{"formula": "Ti3PdSi4", "sg": "Pm", "xc": "r²SCAN", "lattice parameter a [Å]": 4.939, "lattice parameter b [Å]": 3.669, "c [Å]": 6.550, "angle between the a and c axes of the conventional cell [deg]": 90.10}
{"formula": "trigonal SrInCdSb₂", "sg": "P3m1, No. 156", "case": "substitutional Sn on the Sb site (Sn_Sb) (next to 1 Cd and 3 In), Sn doping level: 25%", "xc": "LAK", "mean density of states in a window of roughly ±0.4 eV centred on EF [states/eV per atom]": 0.210}
{"formula": "hexagonal hafnium diselenide", "sg": "P6₃/mmc, No. 194", "case": "2D sheet, 4L", "measured": "bulk HfSe2 (phase not stated): band gap = 1.13 eV (indirect, bulk)", "xc": "LDA", "remark": "doubtful: the gap is so narrow that the bands may be crossed or inverted", "calculated E_gap [eV]": 0.02}
{"formula": "CuPt-type InGaAs₂(11-20) surface", "case": "6.2 Å thick film", "xc": "GGA-PBE", "surface formation energy [J/m²]": 0.50}
{"formula": "trigonal NbWSSe₃", "sg": "P3m1, No. 156", "case": "neutral vacancy on the Se sublattice (V_Se) (site 1 of 3), pure-element reservoirs, 24-atom supercell", "xc": "vdW-DF2", "remark": "doubtful: it includes the strain energy of another functional's geometry", "formation enthalpy [eV]": 1.46}
{"formula": "monoclinic Ga₂Al₃As₄Sb", "sg": "Cm, No. 8", "case": "substitutional Sn on the Ga site (Sn_Ga) (next to 1 As and 3 Sb), 1/6 substitution", "xc": "PBE+D3(BJ)", "remark": "doubtful: it includes the strain energy of another functional's geometry", "substitution energy [eV]": 1.31}
{"formula": "orthorhombic platinum tetrafluoride(110) surface", "sg": "Fdd2, No. 43", "case": "6.8 Å thick film", "xc": "AM05", "valence band maximum below the vacuum level [eV]": 8.10}
{"formula": "orthorhombic GeSi₇(010) surface", "sg": "Cmm2, No. 35", "case": "H-capped slab of thickness 14.2 Å", "xc": "LDA", "remark": "doubtful: it includes the strain energy of another functional's geometry", "surface formation energy with respect to the bulk and H₂ molecules [J/m²]": 0.247}
{"formula": "Lu2Zn17", "sg": "R-3m", "measured": "volume = 15.85 Å³/atom (diffraction)", "xc": "GGA-PBEsol", "average volume per atom [Å^3/atom]": 14.9}
{"formula": "vacancy-ordered double perovskite potassium hexabromoplatinate(IV)", "sg": "Fm-3m, No. 225", "case": "(111) surface, 12.2 Å thick film", "xc": "HSE06@PBE", "calculated lowest direct band-gap energy E_dir [eV]": 2.394}
{"formula": "monoclinic PtPdTe₄", "sg": "P2₁/c, No. 14", "case": "neutral vacancy on the Pd sublattice (V_Pd), pure-element reservoirs, 24-atom supercell", "xc": "SevenNet-0 (machine-learned potential)", "remark": "doubtful: it includes the strain energy of another functional's geometry", "formation enthalpy [eV]": 0.89}
{"formula": "InAlBN3", "sg": "Cm", "case": "neutral Al-on-In antisite (site 2 of 2), 36-atom cell", "xc": "PBEsol+D3(BJ)", "calculated largest eigenvalue gap in the neighborhood of the Fermi level [eV]": 1.017, "calculated HOMO-LUMO gap [eV]": 1.017}